compound & space group & case & experimental value & functional & remark & result \\
\hline
monoclinic Sc$_{3}$SbS$_{3}$ & Cm & - & - & HSE06 & - & theoretical minimum direct band gap 2.006 eV \\
tetragonal Ge$_{2}$CSi$_{5}$ & I$\bar{4}$ & - & - & LDA & - & average volume per atom 17.3 Å³/atom \\
tetragonal MgAgP & P4/nmm & - & - & r2SCAN & - & theoretical band gap 0.00 eV \\
tetragonal NbZn$_{2}$ & I4/mmm & - & - & RPA@r2SCAN & - & formation energy -0.11 eV atom⁻¹ \\
trigonal HfSn$_{3}$S$_{3}$Se$_{5}$ & P3m1 & - & - & LDA (VWN) & - & CBM effective mass 0.43 m_0 \\
trigonal Zn$_{2}$STe & P3m1 & +3% uniaxial strain along [11-20], other dimensions held & - & Stillinger-Weber (force field) & - & lowest q = 0 optical phonon frequency ν$_{opt}$ (minus sign if imaginary) 46.55 cm^-1 \\
TiPtCuAl & F-43m & on the lattice of TiNiCuAl & - & PBEsol & doubtful & room-temperature resistivity 132.4 micro-ohm cm \\
Pd4AuIn & C2/m & at 6 GPa & - & vdW-DF-cx & - & theoretical band gap 0.00 eV \\
monoclinic Pd$_{3}$WS$_{3}$Se$_{2}$ & Cm & - & - & PBEsol & - & formation energy -0.14 eV atom⁻¹ \\
rhombohedral Cs$_{2}$AuBr & R3m & - & - & HSE06 & - & average volume per atom 50.3 Å³/atom \\
tetragonal ScZrN$_{2}$ & P4/mmm & -1% uniaxial strain along [110] & - & PET-OMAD-S (machine-learned potential) & - & E$_{strained}$ − E$_{unstrained}$ 1.668 meV atom⁻¹; stress along the uniaxial loading direction (positive for tension) -4.798 GPa \\
Ca6Mg2Cu3Ag & I4mm & - & - & BEEF-vdW & - & average volume per atom 26.8 Å³/atom \\
α-MoTe$_{2}$ & - & +4.5% shear strain between [1-100] and [0001] & unstrained MoTe2 (P63/mmc): smallest direct gap 1.03 eV (room-temperature photoluminescence) & HSEsol & - & theoretical minimum direct band gap 1.403 eV \\
La3PS2 & Immm & - & - & PBEsol & - & density ρ 5.616 g/cc; mean nearest-neighbour distance 2.924 Å; a-axis lattice constant 4.153 Å; lattice parameter b 5.861 Å; unit cell dimension c 12.44 Å; ⟨d⟩ from the La site to its 6 NNs 2.933 Å \\
trigonal Hf$_{3}$ZrBi$_{2}$P$_{2}$ & P3m1 & - & - & PBEsol & without LO-TO splitting & highest-frequency Γ mode without LO–TO splitting 389 cm^-1 \\
tetragonal ZnAt$_{2}$ & I$\bar{4}$2d & - & - & r2SCAN & - & static k value 7.1 \\